Calculations on spinel Fe2GeO4 with DFT-PBEsol yield a formation energy of -1.33 eV per atom.
Calculations on lead on the antimony site (Pb_Sb) (site 3 of 3) in monoclinic BiSb3Se2Te4 in Cm (on 1 of 9 sublattice sites) with PBE+D3(BJ) (remark: doubtful) yield a total magnetic moment per cell of 0.269 Bohr magnetons and a maximum local spin moment of 0.018 Bohr magnetons.
With DFT-PBEsol, we obtain for orthorhombic SnSiGe2 in Pmn21 a cell length a of 4.105 Å, a unit-cell edge length b of 8.235 Å and a unit-cell parameter c of 5.821 Å.
Calculations on indium on the germanium site (In_Ge) in monoclinic Cu2GeSe3 in Cm (on 1 of 5 sublattice sites) with DFT-PBEsol (remark: doubtful: it includes the strain energy of another functional's geometry) yield a ΔE_sub of -0.73 eV.
With PET-MAD-S 1.6+D3(BJ) (machine-learned potential), we obtain for scandium on the yttrium site (Sc_Y) in monoclinic NbYO4 in P2/c (on 1 of 4 sublattice sites) a ΔE_sub of 0.99 eV.
With DFT-r2SCAN, we obtain for the (110) surface of zinc-blende GaP in F-43m (15.4 Å film) a conduction band minimum below the vacuum level of 4.21 eV. Experiment gives it an electron affinity of 3.74 eV ((110) face, photoemission ionisation energy less the band gap).
With DFT-r2SCAN, we obtain for As substituting for Ge in SrPd2Ge2 in I4/mmm (1 in 10) a ΔE_sub of -0.36 eV.
Calculations on the (1 1 0) surface of rocksalt InN (slab thickness = 21.4 Å) with DFT-r2SCAN yield an electron work function of 4.56 eV.
Calculations on triclinic Sn2Hf2Te3SSe4 in P1 with PET-OMat-S (machine-learned potential) yield a B0 of 10 GPa.
With revPBE, we obtain for orthorhombic WNbO4 in F222 a D(E) averaged from about 0.4 eV below to about 0.4 eV above EF of 0.264 states/eV per atom and an energy of mixing ΔE_mix (reference states: NbO2 and WO2, both in space group I41/amd) of -17.40 meV per atom.
Calculations on an atomically thin sheet of monoclinic TiHfS4 in C2/c (layer number N = 1) with DFT-PBE yield a calculated band-gap energy of 0.60 eV.
With DFT-PBEsol, we obtain for nitrogen on the oxygen site (N_O) (site 2 of 2) in tetragonal ZrBaO3 in I4/mcm (8.33% N doping) a total magnetic moment per cell of 1 Bohr magnetons.
With PET-MAD-S 1.6 (machine-learned potential), we obtain for orthorhombic W4Ti in Fmmm a B0 of 202 GPa.
Calculations on the (110) surface of MoNiSi in F-43m (7.9 Å film) with DFT-PBE yield an electron work function of 4.68 eV.
Calculations on a neutral Ti-on-Cu antisite in TiCu in P4/nmm (under -1.5% of biaxial strain in the (001) plane, 32-atom cell, Cu-rich) with revPBE (remark: doubtful: it includes the strain energy of another functional's geometry) yield a formation energy of 1.96 eV.
With WC, we obtain for a sheet of ReMoS2Se2 in C2/m (2 layers) a D(E) averaged from about 0.2 eV below to about 0.2 eV above EF of 0.398 states/eV per atom.
Calculations on cubic InMnNi2 in Fm-3m with DFT-PBEsol yield a cell length a of 5.956 Å, a mass density of 9.028 g cm⁻³, a mean NN distance of 2.579 Å and a min. internuclear distance of 2.579 Å. In the lab, it shows a = 6.075 Å (diffraction).
Calculations on a neutral missing nitrogen atom (v_N) (site 3 of 6) in monoclinic AlScYN3 in Pm (24-site supercell, all Δμ = 0 relative to the elemental phases) with optB88-vdW (remark: doubtful: it includes the strain energy of another functional's geometry) yield a formation energy of 4.26 eV.
With PET-OMat-S (machine-learned potential), we obtain for hexagonal NbTaC2 in P-6 (remark: doubtful: the cell's symmetry or starting geometry may have kept it from a lower structure) a B0 of 252 GPa.
Calculations on a neutral missing selenium atom (v_Se) (site 1 of 4) in trigonal Mo3WS4Se4 in P3m1 (36-site supercell, all Δμ = 0 relative to the elemental phases) with optB88-vdW (remark: doubtful: it includes the strain energy of another functional's geometry) yield a formation energy of 2.22 eV.
Calculations on Nb substituting for Mo (next to 6 Se) in MoSeTe in P-6m2 (1 in 8) with rev-vdW-DF2 yield a cell length a of 3.430 Å, a unit-cell parameter c of 13.46 Å, an average bond length at the dopant site (6 nearest neighbors) of 2.599 Å and a relative variation of the volume per atom of 0.180 %.
Calculations on the (1 0 0) surface of tetragonal RhLaGe3 in I4mm (slab thickness = 4.4 Å) with DFT (LDA) (remark: doubtful: it includes the strain energy of another functional's geometry) yield a surface energy of 1.30 J m-2.
With WC, we obtain for monoclinic Ga5N2As3 in Cm a calculated HOMO-LUMO energy gap ΔEHL of 0.000 eV.
Calculations on B3 MgO with DFT-r2SCAN yield a V/N of 11.8 Å³ per atom. In experiments on MgO (Fm-3m), the volume is 9.34 Å³/atom (diffraction).
Calculations on rhombohedral NbTa3Li4O12 in R3 with DFT-PBEsol yield an energy of mixing ΔE_mix (reference states: LiNbO3 and LiTaO3, both in space group R3c) of 1.197 meV per atom.
With DFT-PBE, we obtain for the (1 1 0) surface of tetragonal AlNiCoTi in P4mm (slab thickness = 6.3 Å) a D(E) averaged from about 0.2 eV below to about 0.2 eV above EF of 0.741 states/eV per atom.
Calculations on tellurium on the bromine site (Te_Br) in cubic Na4Br3Cl in Pm-3m (16.7% Te doping) with DFT-PBE yield a calculated widest band gap in the vicinity of the Fermi level of 2.703 eV and a calculated HOMO-LUMO energy gap ΔEHL of 0.000 eV.
With SCAN, we obtain for Al substituting for Hf (6-fold site) in Hf5SiN8 in F-43m (20% Al) a total magnetic moment per cell of 0.968 Bohr magnetons and a maximum local spin moment of 0.114 Bohr magnetons.
Calculations on rhombohedral TiLuB2O6 in R-3 with DFT-PBEsol (remark: doubtful: it includes the strain energy of another functional's geometry) yield an energy of mixing ΔE_mix (reference states: LuBO3 and TiBO3, both in space group R-3c) of 15.30 meV per atom.
Calculations on the (110) surface of GdYN2 in P4/mmm (7.3 Å film) with DFT-PBEsol yield an electron work function of 2.89 eV.
Calculations on the (1 1 0) surface of cubic FeMn in Pm-3m (slab thickness = 5.9 Å) with MACE-MPA-0 (machine-learned potential) yield a surface energy of 2.46 J m-2.
Calculations on a neutral Ba vacancy in BaCdPF in P4/nmm (32-atom cell) with DFT-PBEsol yield a mean outward displacement of first-shell atoms from the defect site of 0.265 Å and a largest displacement magnitude among host-lattice atoms of 0.266 Å.